First-principles data

Q: What does r2SCAN+D4 give for Cd3ZnSe4 [Amm2]?
A: The calculated largest gap near E_F is 1.118 eV and the calculated electronic gap between occupied and empty levels is 1.118 eV.

Q: What does vdW-DF3-opt2 give for Al(Zn) (site 1 of 2) in orthorhombic ordered Cd0.25Zn0.75Se0.5Te0.5 [#38] (16.7% Al substitution)?
A: The calculated largest gap near E_F is 0.254 eV and the calculated electronic gap between occupied and empty levels is 0.000 eV.

Q: What does r2SCAN give for Zn(Al) (site 1 of 5) in monoclinic In2Al5As6Sb [#8] (1 out of 10)?
A: The calculated largest gap near E_F is 1.306 eV and the calculated electronic gap between occupied and empty levels is 0.000 eV.

Q: What does TASK give for beta-InSe [P63/mmc]?
A: The calculated largest gap near E_F is 1.581 eV and the calculated electronic gap between occupied and empty levels is 1.581 eV.
In experiments on InSe (P63/mmc), the band gap is 1.28 eV.

Task: estimate the LDA result for As(Al) in YAP (YAlO3) (1 out of 8).
Answer: calculated largest gap near E_F 3.667 eV and calculated electronic gap between occupied and empty levels 3.667 eV

Q: What does r2SCAN0 give for monoclinic MgY2HfO6 [#14]?
A: The calculated largest gap near E_F is 7.618 eV and the calculated electronic gap between occupied and empty levels is 7.618 eV.

Task: estimate the PBEsol result for B(Be) in cubic Be3ZnTe4 [#215] (16.7% B substitution).
Answer: calculated largest gap near E_F 0.683 eV and calculated electronic gap between occupied and empty levels 0.000 eV

Task: estimate the HISS result for Vac(C)× (2-fold site) in tetragonal PbC4O4 [#141] (36-atom host supercell).
Answer: calculated largest gap near E_F 3.906 eV, calculated electronic gap between occupied and empty levels 3.906 eV, total spin moment per cell 2 μ_B and maximum local spin moment 0.737 μ_B

Task: estimate the r2SCAN0 result for zinc-blende HgS (remark: doubtful: differences from other cells or methods may come from unequal k-meshes, smearings or other settings).
Answer: calculated largest gap near E_F 1.331 eV and calculated electronic gap between occupied and empty levels 1.331 eV
As measured, HgS (F-43m) has an optical gap of 0.54 eV (film, absorption edge from transmission and reflection).

Task: estimate the LAK result for Sb substituting for Pb in PbHfO3 [P21/m] (25% Sb).
Answer: calculated largest gap near E_F 2.066 eV and calculated electronic gap between occupied and empty levels 0.000 eV
Measurements on undoped PbHfO3 (perovskite, Pbam) find a band gap of 3.4 eV (optical measurement).

Q: What does HSE06 give for Ba(Ca) in orthorhombic Ca2SnO4 [#55] (1 out of 8)?
A: The calculated largest gap near E_F is 4.210 eV and the calculated electronic gap between occupied and empty levels is 4.210 eV.
In experiments on undoped Ca2SnO4 (Pbam), the band gap is 5.05 eV.

Q: What does r2SCAN+rVV10 give for Cr(Co) (site 2 of 2) in monoclinic Co3Se4O10Cl2 [#12] (1 out of 6)?
A: The calculated largest gap near E_F is 0.834 eV and the calculated electronic gap between occupied and empty levels is 0.000 eV.

Task: estimate the HSE06 result for Cs(Rb) in tetragonal Rb2HgSnTe4 [#121] (1 out of 8).
Answer: calculated largest gap near E_F 1.459 eV and calculated electronic gap between occupied and empty levels 1.459 eV

Q: What does HISS give for Sr(La) in a sheet of LaTlI (1 out of 8) (remark: doubtful)?
A: The calculated largest gap near E_F is 0.521 eV, the total spin moment per cell is 0.500 μ_B and the maximum local spin moment is 0.034 μ_B.

Q: What does PBE0 give for Sb substituting for Si in Gd2Si2O7 [C2/m] (1 in 6) (remark: doubtful)?
A: The calculated largest gap near E_F is 2.671 eV.

Q: What does r2SCAN give for an isolated sheet of LiInI4O12?
A: The calculated largest gap near E_F is 3.759 eV and the calculated electronic gap between occupied and empty levels is 3.759 eV.

Q: What does HSE06 give for Va(Al)× (site 2 of 2) in orthorhombic VAl4O7 [#63] (48-atom host supercell) (remark: doubtful)?
A: The calculated largest gap near E_F is 2.328 eV.

Q: What does B1WC give for trigonal ordered Cd0.875Hg0.125S0.75Te0.25 [#156]?
A: The calculated largest gap near E_F is 0.286 eV and the calculated electronic gap between occupied and empty levels is 0.286 eV.

Task: estimate the r2SCANh result for rhombohedral MgTe [#160].
Answer: calculated largest gap near E_F 3.656 eV and calculated electronic gap between occupied and empty levels 3.656 eV
Experiment gives MgTe (phase not stated) a band gap of 3.49 eV.

Task: estimate the HSE06 result for Pt(Ge) in β-Ge3N4 (1 out of 12).
Answer: calculated largest gap near E_F 1.580 eV and calculated electronic gap between occupied and empty levels 1.580 eV

Q: What does DD-r2SCANH give for Sr3TiO5 [I4/mcm]?
A: The calculated largest gap near E_F is 5.764 eV and the calculated electronic gap between occupied and empty levels is 5.764 eV.

Task: estimate the HSE06 result for Sb(As)× in trigonal Al6P3AsSb2 [#156] (48-atom host supercell).
Answer: calculated largest gap near E_F 0.780 eV and calculated electronic gap between occupied and empty levels 0.780 eV

Q: What does r2SCAN give for rhombohedral ordered Ga0.375Al0.625As0.75Sb0.25 [#160]?
A: The calculated largest gap near E_F is 0.336 eV and the calculated electronic gap between occupied and empty levels is 0.336 eV.

Q: What does N12 give for B3P2As [P3m1]?
A: The calculated largest gap near E_F is 1.101 eV and the calculated electronic gap between occupied and empty levels is 1.101 eV.